First-principles data

At the GGA-PBEsol level, MnCrAl (space group P4/nmm) (remark: without LO-TO splitting) shows a highest zone-center phonon of 416 cm-1.

Experimentally, unstrained SrTe (Fm-3m) has a smallest direct gap of 3.6 eV (optical spectroscopy). According to GW (G0W0@r2SCAN), strontium telluride (space group P6_3/mmc) (under uniaxial strain of +2.4% in the [11-20] direction) has a computed band gap of 3.1 eV.

At the PET-OMat-S (machine-learned potential) level, EuAg3Ga (space group I4mm) (remark: doubtful: it relaxed to a cell whose proportions differ from the given one's by over 8%) shows an elastic constant C44 of 17.33 GPa, a Poisson's ratio (Hill average) of 0.402, a longitudinal speed of sound in a polycrystal of 2.953 km/s, a transverse speed of sound in a polycrystal of 1.197 km/s and an elastic Debye temperature of 143.0 K.

According to LDA, Zn7Se6Te (space group R3m) (remark: doubtful: the gap is so narrow that the bands may be inverted) has a hole mass (harmonic mean over directions) of 0.226 m_e.

According to HSE, CdN6 (space group C2) has a computed band gap of 4.1 eV.

According to GGA-PBEsol, Sc3TiZn4 (space group P4/mmm) has an elastic constant C33 of 122.6 GPa, an elastic constant C44 of 80.17 GPa, a Poisson's ratio (Hill average) of 0.279, a longitudinal speed of sound in a polycrystal of 5.380 km/s, a transverse speed of sound in a polycrystal of 2.977 km/s and an elastic Debye temperature of 382.8 K.

According to HSE, Ru2ZrN (space group Cmmm) has a density of states within about 0.2 eV of the Fermi level of 0.486 states/eV per atom.

According to GGA-PBEsol, CaAg2Te2 (space group P-3m1) has a lowest optical phonon at the zone centre (negative if imaginary) of 44.70 cm⁻¹.

At the r²SCAN level, NaAlPH (space group P6_3mc) (pressurized to 2.5 GPa) shows a lattice constant a of 3.821 Å, a lattice constant c of 10.36 Å, a density of 2.078 g/cm³, a mean distance to the nearest neighbour of 1.994 Å, a shortest distance from P to its first shell of neighbours of 2.338 Å and a longest distance from P to its first shell of neighbours of 2.338 Å.

At the GGA-PBEsol level, NaBa2TaO5 (space group Immm) shows a volume of 17 Å³/atom.

At the r²SCAN level, K5InO4 (space group P2/m) shows a mean distance from the K site to its first shell of neighbours of 2.804 Å.

According to r²SCAN, Sr2TiPbO6 (space group Fm-3m) has a volume of 13 Å³/atom.

According to vdW-DF3-opt1, MgZnRb2F6 (space group Fm-3m) (remark: without LO-TO splitting) has a highest zone-center phonon of 484 cm-1.

At the HSE level, Cs4SiGeS6 (space group Cm) (at 4 GPa) shows a computed smallest direct gap of 3.830 eV.

According to r²SCAN, KCuCl2 (space group R-3m) has a lattice constant a of 4.774 Å, a lattice constant c of 21.49 Å, a density of 2.038 g/cm³, a mean distance to the nearest neighbour of 2.352 Å and a mean distance from K to its 6 nearest neighbours of 3.133 Å.

At the r²SCAN level, Al6P2AsSb3 (space group P3m1) shows a density of 3.646 g/cm³, a mean distance to the nearest neighbour of 2.491 Å, a lattice constant a of 4.142 Å, a lattice constant c of 20.36 Å and a mean distance from the Al site to its 4 nearest neighbours of 2.542 Å.